Computed values

## Y6SnSe4 (space group Cmcm, #63)
r2SCAN+rVV10 results
mean atoms-in-molecules (AIM) charge on Y: 1.50 e
mean atoms-in-molecules (AIM) charge on Sn: -2.39 e
mean atoms-in-molecules (AIM) charge on Se: -1.66 e

## ZnNiGe2O6 (space group P2_1/c, #14)
r2SCAN+U shifted to the HSE06 gap results
refractive index at 589 nm at 33° to the c axis: 1.87
index of refraction along b at a wavelength of 589 nm: 1.89
real part of the refractive index at 589 nm with the electric field 20° off the a axis: 1.90

## RbAu2SbSe4 (space group I222)
r2SCAN+rVV10 results
mean atoms-in-molecules (AIM) charge on Rb: 0.83 e
mean atoms-in-molecules (AIM) charge on Au: -0.02 e
mean atoms-in-molecules (AIM) charge on Sb: 1.17 e
mean atoms-in-molecules (AIM) charge on Se: -0.49 e

## tellurium dioxide (space group C2/c, #15)
GW (G0W0 from r2SCAN) results
calculated smallest direct band-gap energy E_g,dir: 5.30 eV
quasiparticle weight at the valence band maximum: 0.78
QP weight at the CBM: 0.82
calculated band gap with SOC: 4.23 eV
calculated minimum direct band gap with spin-orbit coupling: 5.26 eV
experiment: TeO2 (P41212): optical gap 3.5 eV; TeO2 (alpha-TeO2 (paratellurite), P41212): smallest direct gap 3.79 eV (powder, diffuse reflectance spectroscopy)

## Ta2Nb5Pd2 (space group P-1, #2)
DFT-r2SCAN results
elastic shear modulus: 53.9 GPa
Young's modulus E: 148 GPa
Poisson ratio: 0.37
density: 11.1 g/cc
incompressibility K: 188 GPa
elastic anisotropy index Aᵁ: 0.24

## Rb3Ac(BO3)2 (space group P-3m1, #164)
DFT-r2SCAN results
number of 2p electrons per boron atom in filled states: 1.1
mean energy of the filled boron 2p states measured from the valence band edge: -3.90 eV
number of 2p electrons per oxygen atom in filled states: 4.9
mean energy of the filled oxygen 2p states measured from the valence band edge: -2.30 eV

## Tl2CrPu3O12 (space group C2/m, #12)
DFT-r2SCAN results
magnetic moment on the chromium atom: 2.13 μB

## ScHfP2 (space group I4_1/amd, #141)
DFT-r2SCAN results
mean atoms-in-molecules (AIM) charge on Sc: 1.66 e
mean atoms-in-molecules (AIM) charge on Hf: 1.87 e
mean atoms-in-molecules (AIM) charge on P: -1.76 e

## MnSnTeO6 (space group P-31c)
r2SCAN+U results
⟨μ_spin(Mn)⟩ including induced moments: 5 μB

## Ir2Zn2B (space group Cmcm)
DFT-r2SCAN results
single-crystal elastic constant C11: 476 GPa
single-crystal elastic constant C12: 120 GPa
single-crystal elastic constant C13: 127 GPa
single-crystal elastic constant C22: 342 GPa
single-crystal elastic constant C23: 174 GPa
single-crystal elastic constant C33: 306 GPa

## Pd12GaBi3 (space group P4/mmm, #123)
DFT-r2SCAN results
density of states at the Fermi energy including spin-orbit interaction: 0.46 per eV per atom

## Cs2PbBr3F (space group Immm, #71)
r2SCAN+rVV10 results
CBM effective mass: 0.30 m_e

## Cu3Mn3Se8 (space group R-3m, #166)
DFT-r2SCAN results
bare plasma frequency ω_pl: 2.74 eV
Fermi velocity v_F (rms): 3.07 ×10⁵ m/s
λ × ρ_0: 22.2 ×10⁻¹⁶ Ω m²
smallest principal plasma frequency: 2.71 eV
largest principal value of ω_p: 2.75 eV
electrical resistivity times electron mean free path (ρ·λ) for transport along the best axis: 21.5 ×10⁻¹⁶ Ω m²

## K2Au2UTe4 (space group C2/m, #12)
r2SCAN+rVV10 results
largest sphere-integrated spin magnetisation: 2.23 μB

## ZrSnS3 (space group Pnma, #62)
r2SCAN+rVV10 results
elastic shear modulus: 20.5 GPa
Young's modulus E: 50.8 GPa
Poisson ratio: 0.24
density: 4.24 g/cc
incompressibility K: 30.3 GPa
elastic anisotropy index Aᵁ: 1.3
experiment: density 4.302 g/cm³ (orthorhombic, calculated from X-ray cell)

## Zr6NbIr5 (space group Cmmm, #65)
DFT-r2SCAN results
E_form: -0.78 eV per atom

## Rb2BeSe2 (space group Ibam, #72)
DFT-HSE06 results
calculated smallest direct band-gap energy E_g,dir: 3.73 eV
calculated band gap with SOC: 3.47 eV

## TiVCrMn (space group P4mm)
DFT-r2SCAN results
magnetisation μ_0M: 0.41 T
electron spin polarisation at ε_F: -70 %

## Na2CaPbF8 (space group Pmmm, #47)
r2SCAN shifted to the HSE06 gap results
static index of refraction (electronic only): 1.54
ε_∞: 2.37
n(589 nm): 1.56
zero-frequency electronic birefringence Δn(0): 0.040
birefringence value (Δn) at λ = 589 nm: 0.049
constringence: 30

## C12H22N4 (space group P-1, #2)
DFT-HSE06 results
calculated electronic band gap: 4.15 eV

## Au3Sb2 (space group Ibam, #72)
DFT-r2SCAN results
unscreened Drude plasma energy: 5.89 eV
minimum principal-axis bare plasma energy ħω_p,min: 4.79 eV
lowest volume plasmon energy E_p: 10.33 eV
Q_LSP (−ε′/ε″) at 633 nm: 0.56
solar absorptance α_s (opaque): 28 %
daylight transmittance of a 10 nm film: 20 %

## Ag2CuPS4 (space group I-4, #82)
r2SCAN shifted to the HSE06 gap results
calculated absorption onset relative to the band gap: 0.21 eV
E_onset (direct absorption, α = 10/μm): 3.15 eV
coefficient of direct absorption for 589 nm light: 0.00 per μm
ideal solar conversion efficiency of a 0.5 micron thick PV cell without phonon-assisted absorption: 10.5 %

## Rb3SmTb2Te6 (space group C2/m, #12)
r2SCAN+rVV10 results
remark: 4f levels left out
convex hull distance ΔE_hull: 0.0 meV per atom
density: 5.54 g/cc
formation energy per atom including spin-orbit coupling: -1.647 eV per atom

## TmFe2Si2 (space group I4/mmm, #139)
DFT-r2SCAN results
reflectance trough wavelength: 430 nm
dip reflectivity R_dip: 39 %